Within r2SCAN meta-GGA, ordered Cd$_{0.25}$Hg$_{0.25}$Zn$_{0.5}$Se in P$\bar{4}$2m (sheared by +1.5% between the [110] and [001] axes) is found to have a calculated energy gap of 0.79 eV.
gallium bismuth selenide (GaBiSe) in P2$_1$/m was studied in v2-sregTM, where its m$_h$* (harmonic average over directions) equals 0.127 m_0.
W3MoC4 in Pmm2 was studied in r2SCAN meta-GGA, where its E$_f$ equals -0.23 eV/atom.
Within r2SCAN meta-GGA, strontium gold arsenide (SrAuAs) in P6$_3$/mmc is found to have an E$_f$ of -1.06 eV/atom.
Within r²SCAN+rVV10, 3R-MoTe$_2$ (+1.5% (0001) biaxial strain) is found to have a cell length a of 3.604 Å, a lattice constant c of 21.13 Å, a ρ of 7.360 g/cc, an average distance from each atom to its closest neighbor of 2.735 Å, a shortest center-to-vertex distance in the Mo coordination polyhedron of 2.734 Å and a maximum distance from Mo to its first-shell neighbors of 2.736 Å. Experimentally, unstrained MoTe2 (P63/mmc) has a density of 7.7 g/cm³.
In3GaSe3S in Cm was studied in r²SCAN+D3(BJ) (remark: without LO-TO splitting), where its top zone-centre optical mode equals 287 cm⁻¹.
Within evGW0@r²SCAN, orthorhombic SrZrO$_3$ in Pnma (+2% (001) biaxial strain) is found to have a calculated direct band gap of 5.497 eV.
Within r2SCAN meta-GGA, lithium strontium arsenide (LiSrAs) in P4/nmm is found to have a cell volume per atom of 23.3 Å³/atom. Experimentally, LiSrAs (Pnma) has a volume of 23.13 Å³/atom (295 K, diffraction).